compound	symmetry	system	functional	computed band-gap energy [eV]	measured
monoclinic Cu$_2$SiS$_3$	-	-	evGW0@r2SCAN	2.1	band gap 2.56 eV (powder)
Al$_8$P$_3$As$_4$Sb	Pm, no. 6	-	r2SCAN	1.0	-
CsPdBr3	C2/m	-	M06-SX	3.1	-
AgKO$_2$	C2/c, no. 15	-	HSE06	3.0	-
SnSiO$_4$	Cmmm, no. 65	under biaxial strain of +3% in the (010) plane	OFR2	1.5	-
Ge$_3$SnTe$_4$	I-42m, no. 121	-	HSE06	0.0	-
NbAs$_2$	C2/m, no. 12	under biaxial strain of +1.5% in the (001) plane	PBEsol	0.0	unstrained NbAs2 (C2/m): band gap 0 eV (a metal, no gap)
CuBa$_2$O$_2$F$_2$	I4/mmm, no. 139	shear strain of +1.8% between the [110] and [001] directions	r2SCAN	0.0	-
Zn$_4$CdO$_5$	I-4m2, no. 119	-	evGW0@r2SCAN	1.9	-
AlIn$_3$P$_4$	Pmm2, no. 25	-	evGW@r2SCAN	1.9	AlIn3P4 (alloy, P63mc): band gap 2.05 eV (nanostructure, 300 K, cathodoluminescence)
GaRbGeBr$_6$	P312, no. 149	-	LDA	1.8	-
CdZn$_2$BeS$_4$	P-42m, no. 111	-	PBEsol+D3(BJ)	2.1	-
CsRbGe2F6	Pm	on the lattice of CsKGe2F6	PBE0-1/3+SOC	6.2	-
Na3Cl2Br	P-3m1	-	HSE06	5.5	-
NaLuS2	R-3m	+3% biaxial strain in the (0001) plane, other dimensions held	DD-RSH-CAM	4.3	-
SnSeS$_4$	P2/m, no. 10	P = 4 GPa	PBE0	2.1	-
Al$_5$P$_4$Sb	Cm, no. 8	in the unit cell of Ga$_5$P$_4$Sb	TASK	1.4	-
BaGa2	I41/amd	-	HSE06	0.0	-
Al$_2$BaSr	Amm2, no. 38	-	HSE06	0.0	-
In5AlAs2Sb4	P3m1	-	HSE06	0.0	-
frankdicksonite (BaF$_2$)	-	under biaxial strain of -0.8% in the (110) plane	GLLB-SC	12.6	unstrained BaF2 (Fm-3m): band gap 10.5 eV
SnPb$_6$Se$_7$	R-3m, no. 166	-	r2SCAN	0.5	-
Zn$_3$Hg$_2$Cd$_3$S$_8$	P3m1, no. 156	-	HSE06	1.6	-
GaHg$_2$CuSe$_4$	I-4, no. 82	shear strain of +1.5% between the [110] and [001] directions	HISS+SOC	0.8	-